First-principles data

crystal	symmetry	experimental value	functional	result
FeAl$_{2}$SnO$_{6}$	P1	-	r2SCAN+U shifted to the HSE06 gap	theoretical absorption onset relative to the band gap 1.52 eV; E$_{onset}$ (direct absorption, α = 10/μm) 5.09 eV; absorption coefficient at 589 nm from direct transitions 0.074 per μm; η$_{max}$ of an ideal 0.5 μm thick solar cell (direct transitions only) 4.1 %
Sm$_{3}$Rh$_{4}$Sn$_{13}$	Pm$\bar{3}$n	-	DFT (r2SCAN)	ħω_p (intraband, unscreened) 1.94 eV; lowest plasmon energy 14.55 eV; percentage of solar radiation absorbed by an opaque slab 39 %; VLT (10 nm film) 15 %; absorptive part ε$_{2}$ of the interband dielectric function averaged from 800 to 2500 nm 49
MnPd2Au	P4/mmm	-	DFT (r2SCAN)	D(E$_{F}$) 0.31 per eV per atom
C5H9GdN2O8	C2221	volume 10.56 Å³/atom (296 K, diffraction)	r2SCAN+rVV10	mean atomic volume 10.5 Å³/atom
MnSbO$_{2}$At	P2$_{1}$/m	-	r2SCAN+rVV10	electron band mass 0.83 m₀
Y$_{2}$In	P6$_{3}$/mmc	-	DFT (r2SCAN)	Im ε$_{inter}$ at ħω = 0.5 eV 22; Im ε$_{inter}$ at ħω = 0.75 eV 19; Im ε$_{inter}$ at ħω = 1 eV 27; Im ε$_{inter}$ at ħω = 1.25 eV 29; Im ε$_{inter}$ at ħω = 1.5 eV 22; Im ε$_{inter}$ at ħω = 2 eV 15
Y3Zn3Si2	Cmcm	-	DFT (r2SCAN)	real part of the relative permittivity at 633 nm 1.2; imaginary part of the dielectric constant at a wavelength of 633 nm 19
BaMg3In3	Pmmn	-	DFT (r2SCAN)	ΔE$_{f}$ -0.36 eV atom⁻¹